Calculated properties

V6RhCo [Pm-3]
functional: PBEsol
V/N: 12.6 Å³/atom

ordered Ta₀.₅Nb₂.₅In [I4/mmm]
functional: mBEEF
V/N: 18.4 Å³/atom

ScGe2SbSe5 [Cm]
functional: r2SCAN
V/N: 25.4 Å³/atom

PdZn₂ [Fm3̄m]
functional: r²SCAN+SOC
V/N: 16.9 Å³/atom

V₆NbMo [Amm2]
functional: PBEsol
V/N: 13.8 Å³/atom

In₃NAsSb [Cm]
functional: PET-OMAD-S (machine-learned potential)
V/N: 25.4 Å³/atom

SnSi4C [Cm]
functional: PET-OMAD-S (machine-learned potential)
V/N: 18.3 Å³/atom

Ag₂Ga₂GeO₆ [C2/m]
functional: SCAN
V/N: 12.6 Å³/atom

ZnIn₂ZrN₄ [I4̄]
functional: r2SCAN
V/N: 14.6 Å³/atom

Zr₃MoW₂Si₃ [Amm2]
functional: PET-OMat-S (machine-learned potential)
V/N: 16.9 Å³/atom

IrNiSi₂ [Pmm2]
functional: HSEsol
V/N: 12.2 Å³/atom

ordered Ga₀.₂Al₀.₈N [Imm2], -0.5% [100] uniaxial strain
functional: PBEsol
V/N: 10.6 Å³/atom

LuGa2N3 [Imm2]
functional: AM05
V/N: 12.9 Å³/atom

MnZnSe2 [P-4m2]
functional: LDA
remark: not the ground state
V/N: 21.7 Å³/atom

ordered Mg₀.₅Zn₀.₅S₀.₅Se₀.₅ [P6₃mc]
functional: PET-OMat-S (machine-learned potential)
V/N: 23.4 Å³/atom

MoPt3Zn2 [P4/mmm]
functional: PBEsol
V/N: 14.3 Å³/atom

ordered Mg₀.₂Cd₀.₄Hg₀.₄Te [R3m], (0001)-plane biaxial strain: +1%
functional: PET-OMat-S+D3(BJ) (machine-learned potential)
V/N: 34.9 Å³/atom

PtMn [Pm3̄m]
functional: HSE06
remark: not the ground state
V/N: 15.4 Å³/atom
experimental value: PtMn (P4/mmm): volume = 14.66 Å³/atom (diffraction)

SrSn₃Se₄ [Pm3̄m]
functional: LDA
V/N: 26.6 Å³/atom

Ca3Al2GaSi2NbO14 [C2]
functional: PBEsol
V/N: 11.9 Å³/atom

RhCu4 [I4/m]
functional: HSE06
V/N: 12.4 Å³/atom

MoN [P63/mmc], +0.5% uniaxial strain along [0001]
functional: HSE12s
V/N: 9.7 Å³/atom
experimental value: unstrained MoN (P63mc): volume = 10.01 Å³/atom (diffraction)

Cu₂ZnZrS₂Te₂ [Fmm2], P = 4 GPa
functional: mBEEF
V/N: 22.0 Å³/atom

W (tungsten) [Pm3̄n], +1% [110] uniaxial strain
functional: PBEsol
V/N: 16.0 Å³/atom
experimental value: unstrained W (Pm-3n): volume = 16.42 Å³/atom (diffraction)